DFT results

## NaHfSe2 (R-3m)
r2SCAN+rVV10 results
lowest plasma energy ħω_p over all polarisations: 1.38 eV
solar absorption efficiency of a flat surface: 61 %
−ε′/ε″ (633 nm): 0.00
reflectance at 633 nm: 10 %
VLT of a 10 nm film: 84 %

## SnTe (Pnma)
vdW-DF-cx results
cell volume per atom: 31 A^3/atom
observed: SnTe (Fm-3m): volume = 31.11 Å³/atom (diffraction)

## MgAuAl (F-43m)
r2SCAN results
photon-energy span of the optically clear window above the lowest-lying plasmon mode: 0.00 eV
photon-energy span of the hyperbolic band: 0.00 eV
CIELAB chroma: 18
color coordinate L*: 94
CIELAB red–green component: -5
color coordinate b*: 17

## LiMg2TcN4 (Cmc21)
r2SCAN results
cell volume per atom: 12 A^3/atom